LaNi2Rh3 (space group Cmmm) by DFT-r2SCAN (remark: the magnetic order is undecided) → maximum on-site magnetic moment 0.59 μB, saturation magnetisation μ_0M_s 0.00 T, magnitude of the spin polarization at the Fermi level 0.00 %, ferromagnetic stabilization energy relative to the lowest competing magnetic order -3.2 meV per magnetic atom
NbCoGe (space group Pnma) by DFT-r2SCAN (remark: the magnetic order is undecided) → maximum on-site magnetic moment 0.55 μB, saturation magnetisation μ_0M_s 0.00 T, magnitude of the spin polarization at the Fermi level 0.00 %, ferromagnetic stabilization energy relative to the lowest competing magnetic order -2 meV per magnetic atom
VMoO2 (space group Pc) by r2SCAN+U+rVV10 → maximum on-site magnetic moment 2.00 μB, saturation magnetisation μ_0M_s 0.00 T, ferromagnetic stabilization energy relative to the lowest competing magnetic order -344 meV per magnetic atom
Fe5Co4 (space group I4/mmm) by DFT-r2SCAN → maximum on-site magnetic moment 3.09 μB, saturation magnetisation μ_0M_s 2.48 T, magnitude of the spin polarization at the Fermi level 20 %, ferromagnetic stabilization energy relative to the lowest competing magnetic order 101 meV per magnetic atom
iron(II) oxide (space group C2/c) by r2SCAN+U → maximum on-site magnetic moment 3.39 μB, saturation magnetisation μ_0M_s 0.00 T, ferromagnetic stabilization energy relative to the lowest competing magnetic order -54 meV per magnetic atom [experiment: FeO (Fm-3m): ordered moment = 4.03 μB (for Fe, for the composition Fe₀.₉₉O, at 8 K, by neutron diffraction, on a powder)]
Na7Sr8Mn8CoH48 (space group P1) by DFT-r2SCAN (remark: the magnetic order is undecided) → maximum on-site magnetic moment 1.75 μB, saturation magnetisation μ_0M_s 0.26 T, ferromagnetic stabilization energy relative to the lowest competing magnetic order 0.0 meV per magnetic atom
BaNi2Cd (space group Pmma) by DFT-r2SCAN (remark: the magnetic order is undecided) → maximum on-site magnetic moment 0.24 μB, saturation magnetisation μ_0M_s 0.05 T, magnitude of the spin polarization at the Fermi level 17 %, ferromagnetic stabilization energy relative to the lowest competing magnetic order 2 meV per magnetic atom
CaNiF5 (space group C2/c) by DFT-r2SCAN → maximum on-site magnetic moment 2.15 μB, saturation magnetisation μ_0M_s 0.00 T, ferromagnetic stabilization energy relative to the lowest competing magnetic order -54 meV per magnetic atom
Y3Sc2Sb3 (space group P63/mcm) by DFT-r2SCAN → maximum on-site magnetic moment 0.43 μB, saturation magnetisation μ_0M_s 0.09 T, magnitude of the spin polarization at the Fermi level 0.00 %, ferromagnetic stabilization energy relative to the lowest competing magnetic order 4 meV per magnetic atom
ZrSb (space group Cmcm) by DFT-r2SCAN (remark: the magnetic order is undecided) → maximum on-site magnetic moment 0.08 μB, saturation magnetisation μ_0M_s 0.03 T, magnitude of the spin polarization at the Fermi level 28 %, ferromagnetic stabilization energy relative to the lowest competing magnetic order 0.0 meV per magnetic atom
In31TaS32 (space group Cm) by DFT-r2SCAN (remark: the magnetic order is undecided) → maximum on-site magnetic moment 0.84 μB, saturation magnetisation μ_0M_s 0.02 T, ferromagnetic stabilization energy relative to the lowest competing magnetic order 0.0 meV per magnetic atom
IrVO5 (space group C2/c) by r2SCAN+U → maximum on-site magnetic moment 0.29 μB, saturation magnetisation μ_0M_s 0.00 T, magnitude of the spin polarization at the Fermi level 0.00 %, ferromagnetic stabilization energy relative to the lowest competing magnetic order -4 meV per magnetic atom